When ZnCuBa2O4 (space group P4/mmm) is calculated with HSE, the electronic DOS in a window of about ±0.2 eV centered on the Fermi energy is 0.071 states/eV per atom.
Measurements on BPO4 (P3121) find a volume of 9.48 Å³/atom (diffraction). When BPO4 (space group F-43m) is calculated with MACE-MPA-0 (machine-learned potential), the mean atomic volume is 13.4 Å³/atom.
We ran AM05 on ZnRh2Ge (space group P4/mmm) and found that its mean atomic volume is 13.4 Å³/atom.
When BiLaNa2S4 (space group P2/m) (ε_[100] = +1.5%, uniaxial) is calculated with r²SCAN+D4, the E(ε) − E(0) is 0.850 meV per atom and the uniaxial stress (tension positive) is 0.738 GPa.
We ran LDA on Ba3La (space group Pmm2) and found that its mean atomic volume is 45.9 Å³/atom.
We ran HSE on ScVB4 (space group Immm) and found that its mean atomic volume is 8.6 Å³/atom.
We ran r²SCAN on AlBN2 (space group P3m1) (+0.5% biaxial strain in the (0001) plane) and found that its unit-cell parameter a is 2.872 Å, its unit-cell parameter c is 4.640 Å, its crystallographic density Dx is 3.297 g/cm3, its average nearest-neighbour interatomic distance is 1.645 Å, its shortest Al nearest-neighbour distance is 1.801 Å and its longest center-to-vertex distance in the Al coordination polyhedron is 1.883 Å.
When SnNbHf (space group I4/mmm) is calculated with BLYP, the mean atomic volume is 22.1 Å³/atom.
When Al2InP2Sb (space group I-4m2) is calculated with BEEF-vdW, the mean atomic volume is 25.7 Å³/atom.
We ran GGA-PBEsol on AlPt2TiSr (space group I-4m2) and found that its E_form is -0.85 eV atom⁻¹.
Experimentally, Cd4ZnTe5 (alloy, F-43m) has a band gap of 1.57 eV (300 K, optical transmission cut-on). When Cd4ZnTe5 (space group R3m) is calculated with LAK, the theoretical Eg^dir is 1.319 eV.
We ran HSE on SnSTe (space group P-6m2) and found that its theoretical bandgap is 0.00 eV.
When Al2GaPAs2 (space group P3m1) is calculated with PET-OMAD-S (machine-learned potential), the mean phonon thermal conductivity κph at a temperature of 300 K is 28.42 W m-1 K-1, the basal-plane (⊥ c) lattice thermal conductivity at T = 300 K is 32.11 W m-1 K-1, the c-axis phonon thermal conductivity κph at T = 300 K is 21.05 W m-1 K-1 and the isotopically pure lattice thermal conductivity κ_pure at 300 K, averaged over x, y and z is 28.69 W m-1 K-1.
We ran GFN1-xTB (tight binding) on SnSi7 (space group P3m1) (-0.8% uniaxial strain along [1-100]) and found that its mean atomic volume is 23.0 Å³/atom.
When Cd4Se3Te (space group Pmm2) is calculated with Stillinger-Weber (force field), the mean atomic volume is 29.2 Å³/atom.
When InAu2Pt (space group I-4m2) is calculated with GGA-PBEsol, the E_form is -0.20 eV atom⁻¹.
When Cu2LaMgP2 (space group P-3m1) is calculated with HSEsol, the mean atomic volume is 17.1 Å³/atom.
We ran r²SCAN+SOC on Sc4As3S (space group Cmmm) (+1% biaxial strain in the (001) plane) and found that its theoretical bandgap is 0.00 eV.
We ran LDA on VRh3 (space group Pm-3m) (-1.2% uniaxial strain along [001]) and found that its theoretical bandgap is 0.00 eV.
We ran vdW-DF2 on CuYOTe (space group P4/nmm) and found that its lowest zone-center optical phonon frequency (negative if imaginary) is 35.80 1/cm.
We ran SevenNet-0 (machine-learned potential) on CuAs3O8 (space group C2/m) (remark: without LO-TO splitting) and found that its highest phonon wavenumber at q = 0 (without LO–TO splitting) is 863 1/cm.
When Al2CO (space group I-42d) is calculated with rMS-RPBEl, the E_form is -1.21 eV atom⁻¹.
We ran GGA-PBEsol on Fe5Al4Si (space group P4/mmm) (+3% biaxial strain in the (110) plane, other dimensions held) and found that its total magnetic moment per atom is 0.26 Bohr magnetons per atom.
We ran r²SCAN on Au2Rb4HCl (space group P2/m) (remark: doubtful) and found that its orientationally averaged effective hole mass (harmonic average) is 1.299 m_e.